DFT results

When SrCa2Cu9 (R-3m) (-2% biaxial strain in the (0001) plane) is calculated with r²SCAN, the volume is 16.1 Å³ per atom.
When SrAgAs (P63/mmc) is calculated with HSE, the transverse speed of sound in a polycrystal is 2.391 km/s and the elastic Debye temperature is 269.6 K. Experiment gives it a Debye temperature of 220 K (single crystal, calorimetric, low-temperature Cp/T fit with T^3 and T^5 terms).
When In2Al5GaTe4S4 (Cm) ((100) in-plane biaxial strain of +3.6%) is calculated with rVV10, the computed band gap is 0.18 eV.
We ran GGA-PBEsol on Sn3Pb5O8 (I4mm) and found that its median energy of the optical transitions is 4.400 eV and its hole mass (harmonic mean over directions) is 2.343 m_e.
When ZrTiGeSi3 (C2) is calculated with DFT-LDA, the density of states within about 0.2 eV of the Fermi level is 0.348 states/eV per atom.
When TiVWCo9 (R3m) ((11-20) in-plane biaxial strain of -2.4%) is calculated with GGA-PBEsol, the volume is 10.5 Å³ per atom.
When CTe2 (Pbcn) (+0.8% biaxial strain in the (001) plane) is calculated with HSE06+D3, the lattice constant a is 6.681 Å, the lattice constant b is 8.639 Å, the lattice constant c is 8.131 Å, the density is 3.782 g/cm³, the mean distance to the nearest neighbour is 1.895 Å and the shortest distance from C to its first shell of neighbours is 1.895 Å.
We ran GGA-PBEsol on LaHgSbS (R-3m) ((0001) in-plane biaxial strain of -1.2%) and found that its energy relative to the unstrained cell is 3.263 meV/atom and its mean in-plane stress, positive in tension is -1.545 GPa.
We ran SevenNet-0 (machine-learned potential) on PdPt2Al (P4/mmm) (remark: without LO-TO splitting) and found that its highest zone-center phonon frequency is 166 cm⁻¹.
When Ge4SSeTe2 (R3m) (R3m order with 30% unlike pairs) is calculated with r²SCAN, the hole mass (harmonic mean over directions) is 0.386 m_e and the energy relative to the R3m order with 20% unlike pairs is -1.112 meV/atom.
When SnGe5SeTe5 (Cm) (+3% strain applied along the [001] axis) is calculated with PET-OMat-S (machine-learned potential) (remark: doubtful: the cells may differ in a second way, such as a distortion that only some of them made, so their differences needn't come from the stated change), the energy relative to the unstrained cell is 2.110 meV/atom and the uniaxial stress, positive in tension is -0.898 GPa.
We ran GGA-PBEsol on YPt2Ge2 (P4/nmm) (at 9 GPa) (remark: without LO-TO splitting) and found that its highest zone-center phonon frequency is 305 cm⁻¹.